Computed values

SevenNet-0 (machine-learned potential) predicts that Ir5Ni3 (Cmmm) has a formation energy of 0.03 eV per atom.

Experimentally, NpP (Fm-3m) has an ordered moment of 2.3 μB (NaCl type, for Np, larger of two moments in 3+3- structure). r²SCAN gives neptunium phosphide (Fm-3m) a density of states within about 0.2 eV of the Fermi level of 1.211 states/eV per atom, a mean Fermi velocity of 1.490 10⁵ m/s, a spin polarisation near the Fermi level of 80.90 % and a largest spin moment on one atom of 3.408 μB.

GGA-PBEsol gives VCu2 (Cmcm) (at the lattice parameters of VAu2) a net magnetic moment of 0.00 μB per atom.

r²SCAN gives CdAsP (C2) a mean electron effective mass of 0.28 electron masses.

GGA-PBEsol predicts that W5Co (Cmmm) (uniaxial ε_[100] = -2.25%, ε⊥ = 0) has a density of states within about 0.2 eV of the Fermi level of 0.847 states/eV per atom, a spin polarisation near the Fermi level of -31.14 %, a largest spin moment on one atom of 1.189 μB, an energy relative to the unstrained cell of 11.60 meV/atom and a uniaxial stress, positive in tension of -11.35 GPa.

PET-OMat-S (machine-learned potential) gives Ba2UCrO6 (Fm-3m) a bulk modulus of 130 GPa.

mBEEF gives CuPt2AgAl4 (Pmmm) (remark: doubtful: it includes the strain energy of another functional's geometry) a formation energy of -0.68 eV per atom.

GGA-PBEsol predicts that Gd2AgZn (P4/mmm) (biaxially strained by +2% in the (001) plane) has a density of states within about 0.2 eV of the Fermi level of 0.868 states/eV per atom, a mean Fermi velocity of 2.974 10⁵ m/s, a spin polarisation near the Fermi level of -4.68 %, a largest spin moment on one atom of 7.133 μB, an energy relative to the unstrained cell of 4.533 meV/atom and a mean in-plane stress, positive in tension of 1.652 GPa.

MS2 gives RbYBiH (R3m) a calculated smallest direct gap of 1.785 eV.

r²SCAN gives Cd5HgSSe5 (R3) a volume of 28.4 Å³ per atom.

PBEsol+U gives TiVO4 (Pmc21) (-0.75% biaxial strain in the (001) plane) a calculated band gap of 1.11 eV.

r²SCAN predicts that NiRh2Cu5 (Pmmm) has a formation energy of 0.08 eV per atom.

AM05 gives fluorite-type AuGa2 a density of states within about 0.2 eV of the Fermi level of 0.310 states/eV per atom and a mean Fermi velocity of 11.22 10⁵ m/s.

OFR2 predicts that AgIn3As2Te2 (P-4m2) (shear strain of +1.5% between the [001] and [100] directions) has an energy relative to the unstrained cell of 0.488 meV/atom and a shear stress of 0.345 GPa.

HSE03 predicts that Sc6Bi2SbS3 (C2/m) has a calculated band gap of 0.00 eV.

HSE predicts that LaAlS3 (R-3c) (uniaxial strain ε = -3% along [1-100]) has a mean transverse strain of 1.501 %.

vdW-DF-cx predicts that K3In2Br5 (I4/mmm) (remark: doubtful: it includes the strain energy of another functional's geometry) has a formation energy of -1.65 eV per atom.

PET-OMat-S (machine-learned potential) predicts that TaTiPt2 (P4/mmm) has a volume of 16.5 Å³ per atom.

r²SCAN gives chromium ditelluride (Pnnm) (remark: not the ground state) a volume of 25.5 Å³ per atom.

DFT-LDA gives Cu3Mg (Pm-3m) (at the lattice parameters of Cu3Ag) a bulk modulus of 127 GPa.

HSE predicts that Sc2SbO2 (I4/mmm) (remark: doubtful: it includes the strain energy of another functional's geometry) has a formation energy of -2.76 eV per atom.

vdW-DF-cx gives Cs2PbF2Br4 (C2/m) a mean electron effective mass of 0.51 electron masses.

GGA-PBEsol gives AgBGeSe4 (I-4) (remark: doubtful) a mean electron effective mass of 0.17 electron masses.

Experiment gives unstrained IrMn (P4/mmm) a volume of 13.53 Å³/atom (diffraction). GGA-PBEsol predicts that IrMn (P4/mmm) (+1.5% biaxial strain in the (001) plane) has a volume of 12.9 Å³ per atom.

WC predicts that Fe2CrMn (Fm-3m) (remark: doubtful) has a net magnetic moment of 1.29 μB per atom.

PET-OMat-S (machine-learned potential) gives ZrCo2Ga Heusler alloy a formation energy of -0.45 eV per atom.

DFT-LDA predicts that Ga6O (R-3m) has a volume of 19.9 Å³ per atom.

LAK predicts that CeIrAl4Ga2 (P4/mmm) has a density of states within about 0.2 eV of the Fermi level of 0.669 states/eV per atom.

SevenNet-l3i5 (machine-learned potential) predicts that ScGa2AlN4 (I-4) has a bulk modulus of 161 GPa.

vdW-DF2 predicts that Ir2PtNi (Cmcm) (remark: doubtful: it includes the strain energy of another functional's geometry) has a formation energy of 0.23 eV per atom.

GGA-PBEsol gives Sr3PbCu2O6 (P-1) (P-1 configuration, 44% heteroatomic pairs) a transverse speed of sound in a polycrystal of 2.776 km/s and an elastic Debye temperature of 379.6 K.

GGA-PBEsol gives Li2Nb2SeTe3 (P3m1) (pressurized to 4 GPa) a calculated smallest direct gap of 0.970 eV.